DFT results

We ran r2SCAN meta-GGA on Sc₄N₃ (R3̄m) and found that its phonon-limited resistivity at 300 K along the best direction in r2SCAN, with any correction for spin-orbit coupling is 16.69 μΩ cm.

We ran r2SCAN+rVV10 on GeS₂-II (temperature: 300) and found that its lattice thermal conductivity in its best direction at 300 K by the Boltzmann equation in r2SCAN is 9.38 W/(m K), its mean lattice thermal conductivity with one isotope of each element at 300 K by the Boltzmann equation in r2SCAN is 7.36 W/(m K), its share of the heat-carrying phonons' scattering that is by four-phonon collisions at 300 K by the Boltzmann equation in r2SCAN is 10.0 %, its free path beyond which half of the heat is carried at 300 K by the Boltzmann equation in r2SCAN is 37.0 nm, its lattice thermal conductivity along a at 300 K by the Boltzmann equation in r2SCAN is 6.01 W/(m K) and its lattice thermal conductivity along b at 300 K by the Boltzmann equation in r2SCAN is 6.01 W/(m K).

When Ba₃LaTi₄O₁₂ (P6₃/mmc) is calculated with r2SCAN meta-GGA, the shear modulus is 92 GPa and the Young's modulus is 232 GPa.

We ran r2SCAN+rVV10 on ZnSnO₂ (Pmn2₁) and found that its energy of formation is -1.5 eV/atom.

We ran r2SCAN+rVV10 on perovskite SrHfS₃ and found that its energy of formation is -2.1 eV/atom.

When a (010) slab of NdCrB₄ (Cmmm) is calculated with r2SCAN meta-GGA, the surface energy is 2.4 J/m2.

We ran r2SCAN meta-GGA on MgAlSiBAs₄ (I4̄) and found that its shear modulus is 48 GPa and its Young's modulus is 121 GPa.

When the (001) surface of CaCo4 (I4/mmm) is calculated with r2SCAN meta-GGA, the surface energy is 1.5 J/m2.

When Sb₂TeSe₂ (Pnma) (carriers: electrons) is calculated with HSE06 hybrid DFT, the electron mass in HSE06, in the lightest direction is 0.17 mₑ, the electron mass in HSE06, in the heaviest direction is 1.48 mₑ, the assured density-of-states mass of the electrons in HSE06 is 0.68 mₑ, the complexity factor of the electrons in HSE06 is 3.2, the assured complexity factor of the electrons in HSE06 is 3.1 and the least vertical distance from the electrons' band to the next, near its edge, in HSE06 is 0.00 eV.

We ran r2SCAN meta-GGA on Pd4S (P-421c) and found that its bulk modulus is 157 GPa.

We ran HSE06 hybrid DFT on LiBeAlO3 (R3m) and found that its calculated band gap is 8.8 eV.

When Zr2Co2SnTe (Pmc21) is calculated with r2SCAN+rVV10 (remark: the magnetic order is undecided), the net moment is 0.0 μB/atom.

We ran r2SCAN+rVV10 with independent particles and HSE06's gap, at 589 nm on Ba(IO₃)₂ (C2/c) (gap: HSE06, wavelength: 589, thickness: 500) and found that its refractive index at 589 nm, if that lies below the direct gap is 1.95 and its birefringence at 589 nm, if that lies below the direct gap is 0.141.

We ran r2SCAN meta-GGA on Ti₆Si₂B (P6̄2m) and found that its density is 4.48 g/cm³, its energy above competing phases is -20 meV/atom, its cohesive energy is 5.54 eV/atom and its states at Fermi level is 0.52 per eV per atom.

We ran G0W0@r2SCAN on Ba2MgH2O2 (I4/mmm) and found that its calculated excess of the least direct gap over the band gap by G0W0, before the exciton is 0.06 eV.

When HgMn2S3 (P3m1) is calculated with r2SCAN meta-GGA, the volume is 23 Å³/atom.

We ran r2SCAN+U on Mn₂Ga₃AlO₈ (R3̄m) and found that its highest vibration at Γ, without the longitudinal shift is 722 cm⁻¹, its share of the strongest infrared line in the strength of all is 31 %, its strength of the strongest infrared line is 2801 km/mol per formula unit, its strength per volume of all the infrared lines is 61.81 km/mol per Å³ and its frequency of the strongest infrared line is 346 cm⁻¹.

When 2H-CuAlO₂ (P6₃/mmc) is calculated with r2SCAN, at 300 K with vibrations, the volume at 300 K with vibrations by r2SCAN is 10.01 Å³ per atom. As measured, it has a volume of 9.99 Å³/atom (diffraction).

We ran r2SCAN+U on Cu₃In₂AlO₆ (P6₃/mcm) (temperature: 300, grain: 50) and found that its lattice thermal conductivity along c at 300 K by the Boltzmann equation in r2SCAN+U is 20.01 W/(m K) and its share of the lattice thermal conductivity in r2SCAN+U at 300 K that is left in grains of 50 nm is 35 %.

We ran r2SCAN meta-GGA on ordered Mg₀.₂₅Zn₀.₇₅Ag (Im3̄m) and found that its energy of formation is -0.1 eV/atom.

We ran r2SCAN meta-GGA on DyMg₂Rh₃ (I4/mmm) and found that its phonon-limited resistivity at 300 K along the best direction in r2SCAN is 7.61 μΩ cm, its ratio of the highest to the lowest resistivity by direction in r2SCAN is 1.77, its phonon-limited resistivity at 77 K by Ziman's formula is 1.58 μΩ cm, its rise of the phonon-limited resistivity with temperature at 300 K in r2SCAN is 0.355 % per K, its Drude lifetime of the electrons at 300 K in r2SCAN is 25.0 fs and its plasma energy in r2SCAN is 4.69 eV.

When Ca₂AgNi₂V₂O₈(AsO₄) (P2₁/c) is calculated with r2SCAN+U, the volume is 12 Å³/atom.

When Al4Rh2O9 (P-3c1) is calculated with r2SCAN meta-GGA, the density is 5.50 g/cm³, the energy above competing phases is 65 meV/atom and the cohesive energy is 5.84 eV/atom.

We ran r2SCAN meta-GGA on Y3Cu3O8 (P21) and found that its density is 5.20 g/cm³, its energy above competing phases is 53 meV/atom and its cohesive energy is 5.74 eV/atom.